DFT results

When CaSr2RhO5 (Immm, orthorhombic) is calculated with HSE06 (remark: doubtful: it includes the strain energy of another functional's geometry), the formation energy is -2.1 eV per atom.
We ran PBEsol on Ru2AgCu5 (P3m1, trigonal) (+3% uniaxial strain along [0001]) and found that its volume is 13 Å³ per atom.
When C30H12O4 (P-1, triclinic) (at 8 GPa) is calculated with r²SCAN+rVV10, the volume is 8 Å³ per atom. In the lab, C30H12O4 (P-1) at ambient pressure shows a volume of 9.64 Å³/atom (100 K, diffraction).
We ran SevenNet-l3i5 (machine-learned potential) on Au2AgSb (P4/mmm, tetragonal) and found that its volume is 23 Å³ per atom.
When NbSnS3Se (P3m1, trigonal) is calculated with r2SCAN, the density of states within about 0.2 eV of the Fermi level is 0.376 states/eV per atom.
We ran HSE06+D3(BJ) on HfSnS3Se (Cm, monoclinic) and found that its computed band gap is 0.6 eV.
When RbAgCu2H4 (F-43m, cubic) is calculated with r²SCAN-L, the volume is 13 Å³ per atom.
We ran WC on VWFe4 (F-43m, cubic) (remark: doubtful) and found that its magnetic moment is 0.8 μB per atom.
We ran LDA on WPt7 (I4/mmm, tetragonal) (remark: doubtful: it includes the strain energy of another functional's geometry) and found that its formation energy is -0.1 eV per atom.
When Ti8CdCu3 (C2/m) is calculated with PBEsol, the density of states within about 0.4 eV of the Fermi level is 0.903 states/eV per atom.
When BaSrAl4Se4Te4 (C222) is calculated with r2SCAN, the formation energy is -1.3 eV per atom.
We ran PET-OMat-S (machine-learned potential) on Na2CuSnCl6 (R3) and found that its shear modulus (Hill average) is 6.68 GPa, its Young's modulus (Hill average) is 18.66 GPa, its elastic constant C11 is 41.95 GPa, its elastic constant C12 is 24.52 GPa, its elastic constant C13 is 23.13 GPa and its elastic constant C33 is 43.57 GPa.
When TiMnIrGe (F-43m, cubic) is calculated with MS2, the formation energy is -0.7 eV per atom.
We ran r2SCAN on CsScSe2 (Immm, orthorhombic) (at 8 GPa) and found that its volume is 29 Å³ per atom.
When Pb4ZnSe4Te (Cm) (on the lattice of Pb4SnSe4Te) is calculated with HSE06, the computed smallest direct gap is 1.238 eV.
We ran r2SCAN on Ag2InSeS2 (Cc, monoclinic) (+3% biaxial strain in the (001) plane, other dimensions held) (remark: doubtful: the average over energy may be far from the value at the Fermi level itself, and can even change the other way) and found that its density of states within about 0.4 eV of the Fermi level is 0.511 states/eV per atom.